Benchmark for LaNi4B (P6/mmm)

### Lattice constant a
| source | value | notes |
|---|---|---|
| DFT-PBE | 5.089 Å | calculated |
| DFT (r2SCAN) | 5.074 Å | calculated |
| measured | 5.122 Å | 298 K |
| measured | 5.232 Å | diffraction |

### Volume
| source | value | notes |
|---|---|---|
| r2SCAN+rVV10 | 12.73 Å³/atom | calculated |
| DFT-PBE | 13.08 Å³/atom | calculated |
| DFT (r2SCAN) | 12.88 Å³/atom | calculated |
| measured | 13.90 Å³/atom | diffraction |

### Lattice constant c
| source | value | notes |
|---|---|---|
| DFT (r2SCAN) | 6.932 Å | calculated |
| DFT-PBE | 6.998 Å | calculated |
| measured | 7.036 Å | diffraction |
| measured | 6.99 Å | 298 K |